Simulation summary

hexagonal Nb₄SnB₄S (P-6m2, #187) by PBE => calculated band gap 0.00 eV
La2SiB7 (Pmc21) by r2SCAN => net magnetization 0.00 Bohr magnetons per atom
orthorhombic KMn₄AsS₃ (Amm2, #38) by r2SCAN => calculated band gap 1.28 eV
orthorhombic SrCoPd₄ (Cmmm, #65) by r2SCAN => D_calc 8.77 g/cm3, signed distance to the hull of all other phases (positive above) 61 meV per atom, E_coh 4.13 eV/atom, N(E_F) 0.47 per eV per atom
trigonal Bi₂InTe₃Cl₃ (P31m, #157) by r2SCAN+rVV10 => net magnetization 0.00 Bohr magnetons per atom
trigonal CsSb(PO₄)₂ (P-3, #147) by HSE06 => atomic volume 16.1 Å^3/atom [experiment: volume 15.50 Å³/atom (293 K, diffraction)]
BaCaTc2O6 (Pmn21) by r2SCAN => formation energy -2.37 eV/atom
ZnIr(CN)2 (Cmcm) by r2SCAN => net magnetization 0.00 Bohr magnetons per atom